PBE+D3+SOC gives Te-I (+2% biaxial strain in the (0001) plane) (remark: without LO-TO splitting) a highest zone-center phonon frequency of 131 cm⁻¹. In the lab, unstrained Te (P3221) shows a highest zone-centre phonon of 141 cm⁻¹ (Raman at room temperature).
DFT (PBE) predicts that Zn₅Ge in No. 155 has a lattice constant a of 4.491 Å, a lattice constant c of 17.46 Å, a density of 6.527 g/cm³, a mean distance to the nearest neighbour of 2.620 Å, a shortest distance from Ge to its first shell of neighbours of 2.666 Å and a longest distance from Ge to its first shell of neighbours of 2.666 Å.